Al1 Cu1 S1 Se1 (Cc) / PET-MAD-S 1.6+D3(BJ) (machine-learned potential) / volume 20 A^3/atom
In2GaAs3 (I-4m2) / r2SCAN / volume 27 A^3/atom
4H-Au (P6_3/mmc), uniaxial strain ε = +0.75% along [0001] / TPSS / mean Fermi speed 13.16 10⁵ m/s
Al1 Cu2 O4 Sc1 (P-3m1) / PBE+U+D3(BJ)-ATM / conduction-band effective mass 0.54 m₀
BC8 Sn, uniaxial strain ε = +1% along [001] / PET-MAD-S 1.6 (machine-learned potential) / volume 32 A^3/atom [experiment: unstrained Sn (I41/amd): volume 27.05 Å³/atom (diffraction)]
ordered InSe0.5S0.5, two-dimensional crystal / PBE (remark: doubtful) / E_vac − E_CBM 4.8 eV
B1 Ga1 Sb2 (R3m), lattice fixed to that of InBSb2 / LDA (VWN) / average DOS within approximately ±0.2 eV of the Fermi level 0.122 states/eV per atom
La1 O3 Y1 (P3m1) / vdW-DF-cx / volume 15 A^3/atom